DFT results

Formula & Symmetry & System & Theory & Remark & Result & lab value \\
\hline
NbMoV4 & I-4m2 & - & WC & - & density of electronic states g(E) within roughly 0.4 eV on either side of the Fermi level 0.888 states/eV per atom & - \\
SrNi2Ga3 & P6/mmm & - & BLYP & - & density of electronic states g(E) within roughly 0.2 eV on either side of the Fermi level 0.747 states/eV per atom & - \\
CaRuIrSi2 & I-4m2 & - & MACE-MPA-0 (machine-learned potential) & - & polycrystalline shear modulus in the Voigt-Reuss-Hill approximation 67.21 GPa; isotropic Young's modulus in the Voigt–Reuss–Hill (VRH) scheme 169.3 GPa; C11 228.0 GPa; C12 96.59 GPa; C13 62.85 GPa; C33 172.5 GPa & - \\
MgLaNi2Ga2 & C2/m & - & r2SCAN meta-GGA & - & density of electronic states g(E) within roughly 0.4 eV on either side of the Fermi level 0.578 states/eV per atom & - \\
Pt2Fe5Pd & I4/mmm & - & HSE06 hybrid DFT & doubtful: it relaxed to a cell whose proportions differ from the given one's by over 8% & theoretical bandgap 0.00 eV & - \\
8H-zinc monosulfide & - & 12 GPa & r2SCAN meta-GGA & without LO-TO splitting & highest-frequency Γ mode without LO–TO splitting 398 cm⁻¹ & ZnS (F-43m) at ambient pressure: highest zone-centre phonon = 277.5 cm⁻¹ (16 K, Raman scattering) \\
orthorhombic Ti3Ir2NiInAl2 & Amm2, #38 & - & optPBE-vdW & - & volume per atom 15.7 A^3/atom & - \\
monoclinic HfSn2S4Se2 & Cm, #8 & under biaxial strain of +2.4% in the (001) plane, other dimensions fixed & rVV10 & - & elastic strain energy 11.11 meV per atom; average in-plane stress (tensile positive) 2.821 GPa & - \\